Calculated properties

crystal & symmetry & system & method & remark & result & experiment \\
\hline
fluorite-type CoSi2 & Fm-3m, no. 225 & -4.5% equibiaxial strain in (001) & AM05 & - & volume 12.1 Å³/atom & unstrained CoSi2 (Fm-3m): volume = 12.87 Å³/atom (diffraction) \\
calcite-type MnCO3 & - & -1.5% equibiaxial strain in (10-10) & r²SCAN & - & lattice constant c 15.28 Å; density 3.805 g/cm³; mean distance to the nearest neighbour 1.463 Å; shortest distance from C to its first shell of neighbours 1.290 Å; longest distance from C to its first shell of neighbours 1.291 Å; strain normal to the (10-10) plane 1.281 % & unstrained MnCO3 (rhodochrosite, R-3c): a = 4.777, c = 15.664 Å, density = 3.6 g/cm³ \\
Au3RbPI & P3m1, no. 156 & +4.5% shear deformation between [11-20] and [0001] & HSE & - & calculated band gap 0.64 eV & - \\
Na3As-type Li3P & - & - & revPBE+D3(BJ) & without LO-TO splitting & highest zone-center phonon frequency 571 cm-1 & - \\
Ca4BiNbS8 & C2/m & - & r2SCAN+SOC & doubtful: it includes the strain energy of another functional's geometry & formation energy -1.47 eV/atom & - \\
CaCu5-type Ni5Y & - & +2% equibiaxial strain in (0001) & GGA-PBEsol & - & lattice constant a 4.905 Å; lattice constant c 3.846 Å; density 7.923 g/cm³; mean distance to the nearest neighbour 2.462 Å; shortest distance from Y to its first shell of neighbours 2.832 Å; longest distance from Y to its first shell of neighbours 3.117 Å & unstrained Ni5Y (CaCu5 type, P6/mmm): a = 4.879 Å (powder, 293 K, X-ray diffraction); unstrained Ni5Y (CaCu5 type, P6/mmm): density = 7.76 g/cm³ (X-ray density from lattice constants) \\
TaSc & P4/mmm, no. 123 & - & MACE-MPA-0 (machine-learned potential) & without LO-TO splitting & highest zone-center phonon frequency 81 cm-1 & - \\
Mo3TiSe4Te4 & - & two-dimensional crystal, in the Hf3TiSe4Te4 lattice & GGA-PBE & doubtful & electron affinity 5.08 eV & - \\
Zn3MgSe4 & Cm, no. 8 & - & GGA-PBEsol & - & hole mass (harmonic mean over directions) 0.317 m_e; shear modulus (Hill average) 22.90 GPa; Young's modulus (Hill average) 60.88 GPa; Poisson's ratio (Hill average) 0.329; longitudinal speed of sound in a polycrystal 4.346 km/s & - \\
Zr2PbSrO6 & Pmm2, no. 25 & -0.8% equibiaxial strain in (010) & GGA-PBEsol & doubtful & mean electron effective mass 1.24 m_e & - \\
Fe2InO4 & R-3m & -1.5% biaxial strain in the (0001) plane & GGA-PBEsol & - & strain normal to the (0001) plane 1.588 % & - \\
SiGeP2O & P2_1, no. 4 & - & HSE06@PBE & - & calculated smallest direct gap 2.276 eV & - \\
VScSr2O6 & P4/mmm, no. 123 & - & GGA-PBEsol & - & formation energy -3.00 eV/atom & - \\
Ni6PtCoSi8 & Pm, no. 6 & under 10 GPa & GGA-PBEsol & - & lattice constant a 5.054 Å; lattice constant b 3.324 Å; lattice constant c 11.04 Å; density 7.440 g/cm³; mean distance to the nearest neighbour 2.247 Å; shortest distance from Pt to its first shell of neighbours 2.340 Å & - \\
SnSiO4 & P2, no. 3 & - & GGA-PBEsol & - & formation energy -2.07 eV/atom & - \\
CuMgPI & P4/mmm, no. 123 & - & GGA-PBE & doubtful: the cell is unstable against strain in DFT & elastic constant C11 65.46 GPa; elastic constant C12 99.47 GPa; elastic constant C13 20.32 GPa; elastic constant C33 110.5 GPa; elastic constant C44 15.69 GPa & - \\